Simulation summary

r2SCANh predicts that a substitutional Pt impurity at the Li site in Li2PNO6 (R32, No. 155) (7.14% Pt doping) (remark: doubtful) has a computed widest band gap in the vicinity of the Fermi level of 1.700 eV. HSE06@PBE predicts that a neutral Te antisite on the Zn site in Cd2ZnTe3 (I-4m2, No. 119) (supercell of 30 atoms) has a computed widest band gap in the vicinity of the Fermi level of 1.720 eV and a computed gap between the highest occupied and lowest unoccupied levels of 1.720 eV. DFT-PBEsol predicts that a substitutional C impurity at the N site (site 2 of 8) in GeSi5N8 (Pm, No. 6) (6.25% C doping) has a computed widest band gap in the vicinity of the Fermi level of 2.262 eV and a computed gap between the highest occupied and lowest unoccupied levels of 0.336 eV. DFT-r2SCAN predicts that a neutral vacancy on the P sublattice in Li2TaPO6 (R3, No. 146) (supercell of 40 atoms) (remark: doubtful: the moment doesn't fit the electron count, so bands are partly filled on this k-mesh) has a computed widest band gap in the vicinity of the Fermi level of 3.176 eV and a computed gap between the highest occupied and lowest unoccupied levels of 0.000 eV. DFT-PBE gives a neutral P antisite on the As site (site 3 of 4) in Ga5AlP2As4 (Pm, No. 6) (supercell of 24 atoms) a computed widest band gap in the vicinity of the Fermi level of 1.015 eV and a computed gap between the highest occupied and lowest unoccupied levels of 1.015 eV. RPBE gives a neutral interstitial O atom in Al2PAs (P-4m2, No. 115) (supercell of 32 atoms) a computed widest band gap in the vicinity of the Fermi level of 1.486 eV and a computed gap between the highest occupied and lowest unoccupied levels of 1.486 eV. In experiments on Li3PO4 (γ, Pnma), the band gap is 8.0 eV (single crystal). HSE06@PBE gives β-Li3PO4 (Pmn21, No. 31) a computed widest band gap in the vicinity of the Fermi level of 7.694 eV and a computed gap between the highest occupied and lowest unoccupied levels of 7.694 eV. When ScN (Fm-3m) is measured, the band gap is 1.2 eV (rock salt, ARPES). r2SCAN+D3(BJ)-ATM predicts that rock-salt ScN has a computed widest band gap in the vicinity of the Fermi level of 0.315 eV and a computed gap between the highest occupied and lowest unoccupied levels of 0.315 eV. revTPSS predicts that a neutral vacancy on the Si sublattice (site 1 of 2) in HfSi5N8 (I-4, No. 82) (supercell of 28 atoms) has a computed widest band gap in the vicinity of the Fermi level of 1.033 eV and a computed gap between the highest occupied and lowest unoccupied levels of 0.400 eV. When undoped BaPS3 (P21/c) is measured, the band gap is 4.3 eV (powder, 295 K, UV-vis diffuse reflectance). DFT-r2SCAN gives a substitutional Ge impurity at the P site in BaPS3 (P21/c, No. 14) (25% Ge doping) a computed widest band gap in the vicinity of the Fermi level of 2.635 eV and a computed gap between the highest occupied and lowest unoccupied levels of 0.400 eV. DFT-PBEsol predicts that ScInAlN3 (P3m1) has a computed widest band gap in the vicinity of the Fermi level of 1.605 eV and a computed gap between the highest occupied and lowest unoccupied levels of 1.605 eV. DFT-HSE06 gives a neutral vacancy on the O sublattice (next to 3 Al and 1 Cu) in AuCuAl2O4 (P-6m2, No. 187) (supercell of 32 atoms) a computed widest band gap in the vicinity of the Fermi level of 2.052 eV and a computed gap between the highest occupied and lowest unoccupied levels of 2.052 eV. In the lab, SiO2 (P3221) shows an optical gap of 8.5 eV (the onset of absorption, not the exciton's peak, at 80 K, by optical absorption, on a single crystal). revTPSS predicts that SiO2 (P1) has a computed widest band gap in the vicinity of the Fermi level of 5.973 eV and a computed gap between the highest occupied and lowest unoccupied levels of 5.973 eV. Measurements on BN (phase not stated) find a band gap of 6.4 eV (300 K, indirect). GFN1-xTB (tight binding) gives w-BN (P63mc, No. 186) a computed widest band gap in the vicinity of the Fermi level of 9.659 eV and a computed gap between the highest occupied and lowest unoccupied levels of 9.659 eV. Experimentally, undoped ZnO (hexagonal, P63mc) has a band gap of 3.3 eV. HSEsol gives a substitutional Mg impurity at the Zn site in zincite (ZnO) (12.5% Mg doping) a computed widest band gap in the vicinity of the Fermi level of 2.591 eV and a computed gap between the highest occupied and lowest unoccupied levels of 2.591 eV. MS2 predicts that a neutral Ta vacancy (site 2 of 2) in LiAgTa2O6 (R3) (40-atom cell) has a computed widest band gap in the vicinity of the Fermi level of 1.628 eV and a computed gap between the highest occupied and lowest unoccupied levels of 0.000 eV.